{"compound": "rhombohedral BTO", "system": "under biaxial strain of -2.4% in the (0001) plane", "method": "DFT-LDA", "theoretical bandgap [eV]": 1.89, "lab value": "BaTiO3 (P4mm): band gap = 3.3 eV (n-type)"}
{"compound": "α-quartz SiO2", "space_group": "P3221", "method": "PBE+D3(BJ)", "theoretical bandgap [eV]": 5.70, "lab value": "band gap = 9.0 eV (quartz, approximate)"}
{"compound": "HfSSe", "space_group": "P3m1", "method": "HSE06 hybrid DFT", "theoretical bandgap [eV]": 1.42}
{"compound": "lithium titanium selenide LiTi3Se6", "space_group": "P-3m1", "method": "rVV10", "theoretical bandgap [eV]": 0.00}
{"compound": "tetragonal strontium magnesium tungstate", "system": "under biaxial strain of -2.4% in the (001) plane", "method": "PBE0@PBE", "theoretical bandgap [eV]": 5.57, "lab value": "unstrained Sr2MgWO6 (I4/m): optical gap = 3.6 eV (onset of absorption, approximate)"}
{"compound": "NbTaMo2 intermetallic", "space_group": "Fm-3m", "system": "in the NbWMo2 lattice", "method": "DFT (PBE)", "theoretical bandgap [eV]": 0.00}
{"compound": "Cd3Zn2S3Se2", "space_group": "Cm", "method": "mBJ", "theoretical bandgap [eV]": 2.42}
{"compound": "barium mercury phosphide BaHg2P2", "space_group": "P-3m1", "method": "HSEsol", "theoretical bandgap [eV]": 0.00}
{"compound": "Lu2Ga2AlN5", "space_group": "I4mm", "method": "DFT (PBEsol)", "theoretical bandgap [eV]": 0.17}
{"compound": "zirconium diselenide", "space_group": "Pbcn", "method": "HSE06@PBE", "theoretical bandgap [eV]": 0.91, "lab value": "ZrSe2 (P-3m1): band gap = 1.2 eV"}
{"compound": "AlB7As8", "space_group": "Imm2", "method": "DFT-LDA", "theoretical bandgap [eV]": 0.51}
{"compound": "RuAl2Co intermetallic", "space_group": "Fm-3m", "method": "DFT (PBE)", "theoretical bandgap [eV]": 0.00}
{"compound": "potassium rubidium copper oxide KRbCu2O3", "space_group": "R-3m", "system": "in the KRbSn2O3 lattice", "method": "HSEsol", "theoretical bandgap [eV]": 0.00}
{"compound": "HfSnGeSi3N8", "space_group": "Pm", "system": "at 4.5 GPa", "method": "HSE06@PBE", "theoretical bandgap [eV]": 3.30}
{"compound": "face-centered cubic rhodium metal", "method": "AM05", "theoretical bandgap [eV]": 0.00, "lab value": "band gap = 0 eV (a metal, no gap)"}
{"compound": "delta′-niobium nitride", "space_group": "P6_3/mmc", "system": "under biaxial strain of -2% in the (10-10) plane", "method": "DFT (PBE)", "theoretical bandgap [eV]": 0.00, "lab value": "unstrained NbN (phase not stated): band gap = 0 eV (a metal, no gap)"}
{"compound": "anatase-type ZrO2", "space_group": "I41/amd", "system": "-1% uniaxial strain along [001]", "method": "HSE06@PBE", "theoretical bandgap [eV]": 5.84, "lab value": "unstrained ZrO2 (phase not stated): band gap = 5.8 eV (indirect)"}
{"compound": "SnGe2SiO8", "space_group": "C2/m", "system": "-1% [001] uniaxial strain", "method": "HSE06@PBE", "theoretical bandgap [eV]": 3.74}
{"compound": "cubic cesium antimonide", "system": "-1% [110] uniaxial strain", "method": "HSE06@PBE", "theoretical bandgap [eV]": 1.18, "lab value": "unstrained Cs3Sb (DO3, Fm-3m): band gap = 1.6 eV"}
{"compound": "orthorhombic nickel germanide", "space_group": "Pnma", "system": "+1.6% [100] uniaxial strain", "method": "LDA (VWN)", "theoretical bandgap [eV]": 0.00}
{"compound": "Cs2CuAsCl6", "space_group": "Fm-3m", "method": "DFT (PBEsol)", "theoretical bandgap [eV]": 0.54}
{"compound": "molybdenum ruthenium cobalt silicide Mo2RuCoSi2", "space_group": "Pmmm", "system": "under biaxial strain of -2.4% in the (001) plane", "method": "DFT (PBE)", "theoretical bandgap [eV]": 0.00}
{"compound": "NaVPO5", "space_group": "C2/c", "system": "in the ferromagnetic phase", "method": "DFT (PBEsol)", "theoretical bandgap [eV]": 0.00}
{"compound": "zinc-blende ZnSe", "system": "under biaxial strain of +1.5% in the (001) plane", "method": "GW (G0W0@PBE)", "theoretical bandgap [eV]": 2.24, "lab value": "unstrained ZnSe (cubic, F-43m): band gap = 2.67 eV (300 K)"}